formula  space group  system  theory  remark  result  observed
tetragonal Ti₃Ir₂Pt  No. 123  +2.4% biaxial strain in the (001) plane  AM05  -  mean atomic volume 15.0 Å3/atom  -
monoclinic CoC₂N₂S₂  No. 12  -  HISS  -  net spin moment 0.43 μB per atom  -
orthorhombic Cs₂InGaH₄  No. 38  -  PBEsol  without LO-TO splitting  highest phonon wavenumber at q = 0 (without LO–TO splitting) 1560 1/cm  -
orthorhombic calcium fluoride  No. 62  -  HSE06  -  calculated minimum direct band gap 9.970 eV  CaF2 (fluorite, Fm-3m): smallest direct gap 11.7 eV (single crystal, Γ15-Γ1 interband transition, above exciton peak, reflection spectra)
cubic TaRhPb  No. 216  -  PBEsol  -  K_0 169 GPa  -
rhombohedral HgZn₄S₄Te  No. 160  -  HSE06  -  formation energy from the elements -0.70 eV per atom  -
In7AlSb8  F-43m  -  HSE06  -  mean atomic volume 34.3 Å3/atom  -
K4SeS5  Cm  -  r2SCAN  -  ρ 2.374 g/cm³; average nearest-neighbor distance 2.577 Å; unit cell dimension a 10.05 Å; b lattice parameter 7.359 Å; lattice parameter c 7.482 Å; ∠(a, c) of the conventional cell 90.48 deg  -
rhombohedral bismuth indate  No. 161  -  r2SCAN  -  elastic stiffness constant C33 121.6 GPa; elastic stiffness constant C44 35.59 GPa; Poisson's ratio (Hill) 0.344; polycrystalline P-wave velocity 4.061 km/s; transverse wave speed c_T in a polycrystalline solid 1.978 km/s; θ_D from the mean sound velocity 271.3 K  -
monoclinic KAgCdSe₂  No. 13  -  r2SCAN+D4  -  CBM effective mass 0.32 m0  -
tetragonal SbTaO₄  No. 88  -  PBEsol  -  mean atomic volume 12.5 Å3/atom  SbTaO4 (Pnna): volume 13.37 Å³/atom (diffraction)
trigonal TiZrS₂Se₂  No. 164  at 6 GPa  r2SCAN+D3(BJ)  -  mean atomic volume 19.9 Å3/atom  -
tetragonal ordered Mg₀.₂₅Zn₀.₇₅Te  No. 115  -  HSE06  without LO-TO splitting  highest phonon wavenumber at q = 0 (without LO–TO splitting) 292 1/cm  -
monoclinic MgGaTlSe₂Te₂  No. 5  -  PET-MAD-S 1.6 (machine-learned potential)  -  K_0 30 GPa  -
tetragonal hafnia  -  -  PET-MAD-S 1.6 (machine-learned potential)  -  mean atomic volume 11.1 Å3/atom  HfO2 (P21/c): volume 11.53 Å³/atom (diffraction)
tetragonal ZnInAlS₄  No. 82  +3% biaxial strain in the (100) plane  r2SCAN  without LO-TO splitting  highest phonon wavenumber at q = 0 (without LO–TO splitting) 432 1/cm  -